Simulation summary

cobalt dibromide (CoBr₂) in P3̄m1 by rev-vdW-DF2 => lattice constant a 3.679 Å, lattice constant c 6.042 Å, density 5.128 g/cm³, mean distance to the nearest neighbour 2.564 Å; vs lab value: a = 3.7, c = 6.13 Å (CdI2 type (C6)), density = 4.909 g/cm³ (hexagonal, 298 K)
CuMnO2 in P-1, +1.2% biaxial strain in the (100) plane by GGA-PBEsol => lattice constant a 2.829 Å, lattice constant b 3.121 Å, lattice constant c 5.939 Å, density 5.533 g/cm³, mean distance to the nearest neighbour 1.854 Å, shortest distance from Cu to its first shell of neighbours 1.835 Å; vs lab value: CuMnO2 (triclinic distorted delafossite, C-1 setting, P-1): a = 5.575, b = 2.88, c = 5.893 Å (2 K, neutron powder diffraction, on the paper's own axes); unstrained CuMnO2 (crednerite, C2/m): density = 5.49 g/cm³ (calculated from cell)
cubic potassium cadmium trifluoride in Pm3̄m by HSE06 => theoretical band gap 5.09 eV
WMo in Cmmm, -1.5% biaxial strain in the (001) plane by revTPSS => volume 15.4 Å³ per atom
Co5PdNi4 in P3m1 by LDA => magnetic moment 1.14 μB per atom
InSbPAs in Pmm2, +0.75% biaxial strain in the (010) plane by GGA-PBE (remark: doubtful: the k-mesh, or the interpolation on it, may be too coarse) => density of states within about 0.2 eV of the Fermi level 0.259 states/eV per atom, mean Fermi velocity 5.724 10⁵ m/s
InTlGeCl₃I₃ in R3m, -3% biaxial strain in the (0001) plane by rev-vdW-DF2 => energy relative to the unstrained cell 7.651 meV/atom, mean in-plane stress, positive in tension -1.253 GPa
KAlZr2O6 in P4/mmm by MACE-MPA-0 (machine-learned potential) => formation energy -2.43 eV per atom
TaP₄ in P4/mmm by GGA-PBEsol (remark: doubtful) => density of states within about 0.4 eV of the Fermi level 0.354 states/eV per atom
rutile tungsten(IV) oxide by PBEsol+U => density of states within about 0.2 eV of the Fermi level 0.250 states/eV per atom
Cd2Zn2S3Te in P3m1 by Stillinger-Weber (force field) (remark: without LO-TO splitting) => highest zone-center phonon 439 cm⁻¹
BiSr₄Sb in Cmcm by GGA-PBEsol => volume 37.1 Å³ per atom